First-principles data

formula	space group	experiment	method	V/N [Å³ per atom]
AgGaGeS4	I-4	-	r²SCAN+rVV10	22.2
FeNiP₄	#4	-	r2SCAN	13.2
NbO₅P	#44	NbO5P (P4/n): volume 11.97 Å³/atom (diffraction)	r2SCAN	12.0
BeSi₃Y	#107	-	r2SCAN	16.3
AlF₃H₃K₂Li	#166	-	r²SCAN+rVV10	11.7
CaS₄SiSn	#62	-	r²SCAN+rVV10	25.0
Y2N	I41/amd	-	r2SCAN	20.9
ClNZn₂	#46	-	r²SCAN+rVV10	16.8
monoclinic AgCNS	-	volume 17.71 Å³/atom (diffraction)	r2SCAN	17.9
BeC₂N₂	#102	-	optB86b-vdW	15.3
BaCoH₆Na	#216	-	r2SCAN	12.1
SZn	#156	volume 19.78 Å³/atom (diffraction)	r2SCAN	19.6